Calculations on Sr₂Sn(Se₄)(OH)₆·6H₂O [P1̄] with r2SCAN+rVV10 yield a K0 of 34 GPa.

With DFT (r2SCAN), we obtain for CsNbO(P₂O₇) [P2₁/c] a volume of 16.9 Å3/atom. Measurements on CsNbO(P2O7) (C2/m) find a volume of 16.70 Å³/atom (diffraction).